Computed values

Within PET-OMat-S (machine-learned potential), HfTi2N3 in I4/mmm is found to have a V/N of 10 A^3/atom.

Experimentally, SrHgO2 (P3221) has a volume of 20.14 Å³/atom (diffraction). SrHgO2 in #166 was studied in DFT-PBEsol, where its V/N equals 20 A^3/atom.

Measurements on unstrained TiO2 (I41/amd) find a volume of 11.36 Å³/atom (diffraction). anatase TiO2 ((110) biaxial strain, ε = +4.5%) was studied in Buckingham (force field), where its V/N equals 12 A^3/atom.

Experiment gives V3Sn (Pm-3n) a volume of 14.99 Å³/atom (diffraction). Within PET-OMat-S (machine-learned potential), A15 V3Sn is found to have a V/N of 15 A^3/atom.